MgS2 (P6_3/mmc) / HSE06 / calculated minimum direct band gap 2.154 eV
GeSiO4 (Cmmm) / HSEsol / calculated band gap 5.07 eV
tetragonal BiOI / LDA / V/N 23.3 Å³ per atom [experiment: volume = 24.34 Å³/atom (295 K, diffraction)]
SbAlNP (R3m) / PET-OMAD-S (machine-learned potential) / elastic constant C11 182.0 GPa / elastic constant C12 98.65 GPa / elastic constant C13 26.66 GPa / elastic constant C33 156.3 GPa / elastic constant C44 -9.23 GPa